First-principles data

alpha-zirconium (space group P63/mmc, hexagonal)
functional: DFT (LDA)
volume: 21.7 Å³ per atom
expt.: volume 23.28 Å³/atom (diffraction)

Zr2Ta3C5 (space group C2/m), +2.25% biaxial strain in the (001) plane
functional: DFT-PBEsol
volume: 12.0 Å³ per atom

TaVO5 (space group P21/m, monoclinic), (001) biaxial strain, ε = -1.2%
functional: DFT-PBE
volume: 13.0 Å³ per atom
expt.: unstrained TaVO5 (Pnma): volume 16.19 Å³/atom (diffraction)

Zn4GeS6 (space group Cc, monoclinic)
functional: DFT-PBEsol
volume: 19.7 Å³ per atom